AlGa2InP2As2 (Cm) by HSE → theoretical Eg^dir 1.696 eV
AlGaZn3O6 (R3m) by HSE → theoretical Eg^dir 3.156 eV, mh* (harmonic average over directions) 1.213 m_0
low-pressure Mg3BN3, (11-20)-plane biaxial strain: -0.5% by RS-DDH → theoretical Eg^dir 3.177 eV
AlInS3 (R3c), uniaxial [0001] strain of -4.5%, laterally clamped by LAK → theoretical Eg^dir 3.210 eV
LiNa4I5 (Immm) by SCAN → theoretical Eg^dir 4.408 eV
Mg2Cd3S5 (I-4m2) by HSE → theoretical Eg^dir 2.901 eV
AlInSc3N5 (I4mm) by RS-DDH → theoretical Eg^dir 1.314 eV
GeI2 (R-3m) by LDA → theoretical Eg^dir 1.782 eV; vs measured: GeI2 (P-3m1): band gap 2.59 eV (optical measurement)
Ga3B2As4Sb (Cm) by HSE → theoretical Eg^dir 0.738 eV
Ra2TlTaO6 (Fm-3m) by HSE → theoretical Eg^dir 3.930 eV, shear modulus (VRH average) 65.37 GPa, Hill-averaged Young's modulus 170.2 GPa, single-crystal elastic constant C11 213.6 GPa, single-crystal elastic constant C12 107.8 GPa, single-crystal elastic constant C44 75.34 GPa
AgIn2BiI6 (R3) by HSE → theoretical Eg^dir 2.148 eV
NbLiO3 (P4mm) by r²SCAN → theoretical Eg^dir 3.132 eV; vs measured: NbLiO3 (R3c): smallest direct gap 4.0 eV (single crystal, 298 K, direct transition)
Sc3GaAl2N6 (P3m1), on the lattice of In3GaAl2N6 by GW (G₀W₀@PBEsol) → theoretical Eg^dir 3.990 eV
Cs2SeI4 (I4/mmm), (001)-plane biaxial strain: +1.2% by WC → theoretical Eg^dir 1.597 eV
HgBe5S3Se3 (P3m1) by DD-RSH-CAM → theoretical Eg^dir 2.771 eV
Zn2SnBe2Se5 (Imm2) by optB88-vdW → theoretical Eg^dir 0.850 eV
CuAlO2 (Pna21) by r²SCAN → theoretical Eg^dir 0.818 eV
Cd5STe4 (R3m) by HSE → theoretical Eg^dir 1.109 eV
CaBaS2 (R-3m), (0001)-plane biaxial strain: +0.8% by LAK → theoretical Eg^dir 3.158 eV
2H-ScCuO2 (P63/mmc), +1.12% shear strain between [0001] and [11-20] by sX-LDA → theoretical Eg^dir 4.270 eV; vs measured: unstrained ScCuO2 (3-layer polytype, R-3m): optical gap 3.88 eV (powder, UV-vis absorption spectra)
MgSe (P42/mnm), (100)-plane biaxial strain: +1.6% by GW (G₀W₀@HSE06) → theoretical Eg^dir 4.425 eV; vs measured: unstrained MgSe (zinc blende, F-43m): band gap 4.05 eV (300 K)
LiRbSeO4 (F-43m), in the CsLiSeO4 lattice by GGA-PBEsol → theoretical Eg^dir 3.840 eV
InLaSe3 (Pnma) by HSE → theoretical Eg^dir 1.608 eV, mh* (harmonic average over directions) 0.423 m_0
Ga5P3As2 (Imm2) by HSE → theoretical Eg^dir 2.192 eV; vs measured: GaP0.6As0.4 (alloy, F-43m): smallest direct gap 2.16 eV (polycrystal, 1e+17 carriers per cm³, 300 K, electroreflectance)
AlSiP (P3m1), -4.5% biaxial (0001) strain at constant perpendicular cell length by B3LYP → theoretical Eg^dir 3.579 eV
Ta2BaO6 (P4/mmm) by HSE → theoretical Eg^dir 3.947 eV; vs measured: Ta2BaO6 (tetragonal, P4/mbm): band gap 3.8 eV
Mg2CdSTe2 (C222) by HSE → theoretical Eg^dir 1.435 eV
ScRbO2 (P63/mmc) by WC → theoretical Eg^dir 3.860 eV
In3P2As (P-4m2) by HSE → theoretical Eg^dir 1.042 eV
AuAsO4 (C2/c), in the AuPO4 lattice by LDA → theoretical Eg^dir 2.213 eV
BaCsCO3F (P-6m2) by DD-r2SCANH → theoretical Eg^dir 8.374 eV
KLi2BN2 (I4/mmm) by optB88-vdW → theoretical Eg^dir 3.782 eV